First-principles data

DFT (PBEsol) predicts that Al2Sc6CN (space group Fm-3m) (uniaxially strained by +2.4% along [111], zero transverse strain) has a phonon-induced electrical resistivity parallel to the basal plane at 300 K of 23.22 μΩ-cm, a phonon-limited electrical resistivity ρc at 300 K of 23.15 μΩ-cm, a λe-ph of 0.106 and an electron MFP at 300 K of 13.81 nm.
r2SCAN meta-GGA gives In2HgCu2Se5 (space group Cm) a theoretical density of 6.196 g/cm3, a ⟨dNN⟩ of 2.475 Å, a lattice constant a of 21.67 Å, a unit-cell parameter b of 4.162 Å, a lattice parameter c of 5.874 Å and a cell angle beta (conventional cell) of 105.6 deg.
WC predicts that Ba2MgS2BrCl (space group I4mm) has an orientationally averaged effective hole mass (harmonic average) of 0.803 m_e.
DFT-LDA gives MoP (space group P-6m2) a mean atomic volume of 13.9 Å^3/atom. In the lab, MoP (P-6m2) shows a volume of 14.35 Å³/atom (diffraction).